| Formula | Symmetry | System | Theory | Remark | Result | experiment |
|---|---|---|---|---|---|---|
| cubic Hf3N4 | I-43d | - | PBE | - | unit cell dimension a 6.736 Å | a = 6.702 Å (powder) |
| B2 HfRu | - | - | r2SCAN+D4 | - | unit cell dimension a 3.226 Å | a = 3.233 Å (diffraction) |
| HfNiSn half-Heusler | - | - | BEEF-vdW | - | unit cell dimension a 6.140 Å | a = 6.083 Å (diffraction) |
| sillenite Bi₁₂SiO₂₀ | - | - | SCAN | - | polycrystalline shear modulus G 34.5 GPa; isotropic Young's modulus 88.9 GPa; isotropic Poisson's ratio 0.287; C11 136 GPa; C12 36.1 GPa; C13 36.1 GPa | shear modulus 33 GPa, Young's modulus 84 GPa, Poisson's ratio 0.28, C11 129.8 GPa (cubic, single crystal, 298 K), C12 30.2 GPa |
| alpha-Rh₂O₃ | - | at the r2SCAN geometry | QSGW | - | calculated minimum direct band gap 2.60 eV | Rh2O3 (III, Pbca): band gap 1.2 eV |
| NiNb₂O₆ | Pbcn | - | HSE06+D3 | D3 may have made this false | calculated energy band gap 4.2 eV | band gap 2.2 eV (columbite-type orthorhombic) |
| CsLu₇S₁₁ | Cmce | - | r2SCAN+D3 | - | formation enthalpy -2.3 eV/atom | - |
| Be4B | P4/nmm | - | revPBE | - | bulk modulus B_0 134 GPa | bulk modulus 123 GPa (298 K, adiabatic) |
| cubic EuTiO₃ | - | - | AM05 | in its own antiferromagnetic order | net magnetization 0.0 μB/atom | EuTiO3 (I4/mcm): saturation moment per atom 1.386 μB (powder, in a saturating field, 1.3 K, saturation magnetisation above 1.4 T) |
| Ta₂NiS₅ | Cmcm | - | BLYP | it relaxed far from the starting structure | V/N 42 Å^3/atom | - |
| spinel CdCr₂O₄ | Fd3̄m | - | HSE06+D3 | of the electrons alone, at long wavelengths | refractive index (RI) 2.11; refractive index anisotropy (Δn) 0.000 | - |
| 211 MAX phase Nb₂AlC | - | - | PBE | - | C33 292 GPa; C44 139 GPa; C66 111 GPa | - |
| Li₂GeO₃ | Cmc2₁ | - | HSEsol | - | calculated minimum direct band gap 5.79 eV | optical gap 6.0 eV |
| ZnWO₄ | P2/c | - | RPBE, Reuss's bound, as under hydrostatic pressure | it relaxed far from the starting structure | bulk modulus B_0 5 GPa | bulk modulus 145 GPa (wolframite, powder, high-pressure x-ray diffraction) |
| Sr₂ZnSn₂OS₆ | P4̄2₁m | - | LAK | - | calculated energy band gap 2.7 eV | band gap 3.52 eV |
| NbPt3 | P21/m | - | HSE06 | - | formation enthalpy -0.8 eV/atom | - |